PET-OMAD-S+D3(BJ) (machine-learned potential) gives ScLiS2 (R-3m, no. 166) ((0001) in-plane biaxial strain of -3%) a cell volume per atom of 15.8 Å³ per atom.

PET-OMAD-S+D3(BJ) (machine-learned potential) predicts that SbInSe2Te (R3m, no. 160) has a cell volume per atom of 25.6 Å³ per atom.

DFT (PBEsol) predicts that Zr2BiNaO6 (P4/mmm, no. 123) has a cell volume per atom of 13.8 Å³ per atom.

DFT (PBEsol) predicts that cubic perovskite MoNaO3 has a cell volume per atom of 11.5 Å³ per atom.

GFN1-xTB (tight binding) gives ordered In0.5Ga0.5N (P3m1, no. 156) (+1% strain applied along the [0001] axis) a cell volume per atom of 15.0 Å³ per atom.

Experimentally, unstrained YB2 (P6/mmm) has a volume of 11.98 Å³/atom (diffraction). DFT (PBEsol) predicts that AlB2-type YB2 (+0.75% strain applied along the [1-100] axis) has a cell volume per atom of 11.9 Å³ per atom.

As measured, Rb (Im-3m) has a volume of 88.37 Å³/atom (77 K, diffraction). r²SCAN+D4 predicts that Rb (I41/amd, no. 141) has a cell volume per atom of 96.2 Å³ per atom.

When unstrained Ta2O5 (Pmmm) is measured, the volume is 12.73 Å³/atom (diffraction). PET-OMAD-S (machine-learned potential) gives Ta2O5 (Pmmn, no. 59) (-1.5% strain applied along the [010] axis) a cell volume per atom of 13.7 Å³ per atom.

DFT (PBEsol) predicts that BiGaFe3Cr3 (Pm, no. 6) has a cell volume per atom of 13.0 Å³ per atom.

DFT (PBEsol) gives Nb2C (Pnma) a cell volume per atom of 13.7 Å³ per atom.

SevenNet-0 (machine-learned potential) predicts that Cr2SO9 (Cmmm) has a cell volume per atom of 11.9 Å³ per atom.

Experimentally, unstrained CrLiS2 (P-3m1) has a volume of 15.57 Å³/atom (diffraction). MACE-MPA-0 (machine-learned potential) gives CrLiS2 (C2/m, no. 12) ((001) in-plane biaxial strain of +0.8%) a cell volume per atom of 16.2 Å³ per atom.